First-principles data

crystal, space group, case, method, remark, result, measured
Pd4Ni3Co, R3m, -, EAM (force field), -, min. optical phonon freq. at Γ (imag. as negative) 38.17 cm⁻¹, -
In2Y4O, P21/m, -2% biaxial strain in the (001) plane, vdW-DF2, -, DOS within ~0.4 eV of EF 0.742 states/eV per atom, -
strontium digallide, P6/mmm, "+4.5% uniaxial strain along [1-100], other dimensions held", MACE-MPA-0 (machine-learned potential), without LO-TO splitting, ω_max(Γ) 172 cm⁻¹, -
SnC2N2Te2, P-1, -, HLE16, -, harmonic mean of the directional hole effective masses 0.827 m_e, -
InLu3C, Pm-3m, -, LDA, -, formation energy from the elements -0.61 eV/atom, -
ZnAg2AsSeS3, P1, -, PET-OMAD-S (machine-learned potential), -, average volume per atom 22.3 Å3/atom, -
ZnHg2Cd2Se5, I-4m2, -, PET-OMAD-S (machine-learned potential), -, isotropic shear modulus μ (Hill approximation) 16.25 GPa; E_Hill 44.23 GPa; C11 78.78 GPa; C12 31.82 GPa; C13 47.19 GPa; C33 66.34 GPa, -
CrTi2CN2, Fmm2, -, PBEsol+DMFT, -, largest local d moment surviving at long times in the paramagnet 2.388 Bohr magnetons; maximum equal-time d-shell moment 2.796 Bohr magnetons, -
CdZnSbN3, Cm, -, SevenNet-0+D3(BJ) (machine-learned potential), -, average volume per atom 14.5 Å3/atom, -
Cr2VTi3N2, P-3m1, -, N12, -, net magnetic moment μ 0.45 μB per atom, -
silica, Cc, -, HSE06, -, theoretical min. direct gap 7.419 eV, "SiO2 (P42/mnm): optical gap = 8.75 eV (single crystal, 290 K, optical absorption threshold)"
MgZnSSe, R3m, -, r²SCAN, doubtful: it includes the strain energy of another functional's geometry, formation energy from the elements -1.24 eV/atom, -